* CdSnGe2Te2 (space group R3m), atomically thin sheet, 2-layer stack: PBE+D3(BJ) energy of cleavage 0.66 J/m2
* Fe4Co(0001) (space group R-3m), 4.1 Å thick: DFT (PBE) surface energy σ 2.68 J/m2
* TiSiO4(1 0 0) (space group Cmmm), 6.3 Å thick: DFT (PBE) electron affinity 4.66 eV
* orthorhombic SiS2 (space group Ibam): r²SCAN+D3(BJ) lattice parameter a 5.490 angstrom, unit-cell edge length b 9.615 angstrom, lattice parameter c 5.516 angstrom; vs experiment: a = 5.564 Å (structure determination, on the paper's own axes)
* ZrNb3C4(11-20) (space group R-3m), 4.8 Å thick: PET-OMAD-S (machine-learned potential) surface energy σ 3.47 J/m2
* LiIn(1 1 0) (space group Pm-3m), 14.2 Å thick: DFT (LDA) calculated E_gap 0.00 eV
* Sr2HfSiO6(1 1 0) (space group Fm-3m), 5.5 Å thick: r²SCAN+D3(BJ) (remark: doubtful: it includes the strain energy of another functional's geometry) surface energy σ 2.64 J/m2
* NiAs-type AlAs, neutral As monovacancy, 72-atom simulation cell: DFT (PBEsol) (remark: doubtful) density of states within about 0.4 eV of the Fermi energy 0.190 states/eV per atom
* MgGeO3 (space group P1), neutral Mg vacancy (6-fold site), 30-atom cell, from the pure elements: AM05 (remark: doubtful: it includes the strain energy of another functional's geometry) ΔEf 7.39 eV
* Ta2O5 (space group Cmmm), Cl substituting for O (site 1 of 3), 20% Cl: DFT (PBEsol) calculated largest energy gap near the Fermi level 2.241 eV, calculated HOMO-LUMO gap 0.000 eV; vs experiment: undoped Ta2O5 (phase not stated): band gap = 4.0 eV (approximate)
* InBP2(11-20) (space group P3m1), 5.4 Å thick: DFT (PBEsol) surface energy σ 0.36 J/m2
* BiSbSeTe2, neutral Se monovacancy (next to 1 Bi and 2 Sb) in a sheet, 20-atom simulation cell: HSE06@PBE (remark: doubtful) valence band maximum below the vacuum level 4.89 eV
* ordered PbTe0.5S0.5(11-20) (space group R-3m), 8.9 Å thick: DFT (PBE) surface energy σ 0.21 J/m2
* Zn6Te2S3Se (space group Pmm2): DFT (LDA) average electron effective mass 0.12 m_0
* Hf2ZrTiO8 (space group Pmm2): vdW-DF-cx average volume per atom 19.7 Å^3/atom
* WCrN2 (space group I4mm), (110) surface, 5.9 Å film: DFT (LDA) (remark: doubtful: the k-mesh, or the interpolation on it, may be too coarse) density of states within about 0.2 eV of the Fermi energy 0.436 states/eV per atom
* MnP-type NiSi(0 0 1) (space group Pnma), 5.6 Å thick: DFT (r2SCAN) (remark: doubtful: it includes the strain energy of another functional's geometry) surface energy σ 2.03 J/m2
* BiSb5Te5Se (space group P3m1): PBE+D3(BJ) average volume per atom 30.7 Å^3/atom
* La2Si3N4O3 (space group P-421m), (100) surface, 11.7 Å film: DFT (PBEsol) electron affinity 2.19 eV
* BiGaS3, sheet: DFT (PBEsol) mean nearest-neighbor separation 2.453 angstrom, vertical height h between the lowest and highest atoms 6.610 angstrom, lattice parameter a 3.622 angstrom, unit-cell edge length b 6.625 angstrom
* LaYAl2O6 (space group R32), Hf-on-La substitution, 1 in every 4 substituted: DFT (PBE) lattice parameter a 5.334 angstrom, lattice parameter c 12.94 angstrom, average bond length at the dopant site (3 nearest neighbors) 2.172 angstrom, lattice volume change on a per-atom basis -1.533 %
* galena (PbS), (0 0 1) surface plane, 11.8 Å thick: DFT (PBEsol) valence band maximum below the vacuum level 4.43 eV; vs experiment: PbS (Fm-3m): ionisation energy = 5 eV (photoemission threshold)
* MoGeSi (space group I4mm), neutral Ge on the Si site, 27-atom simulation cell: DFT (PBE) average outward displacement of the defect's nearest neighbors 0.021 angstrom, maximum atomic displacement in the host lattice 0.028 angstrom
* lanarkite (Pb2SO5): PW91 E_form -1.30 eV/atom; vs experiment: formation enthalpy = -1182 kJ/mol, or -1.5313 eV/atom (298 K)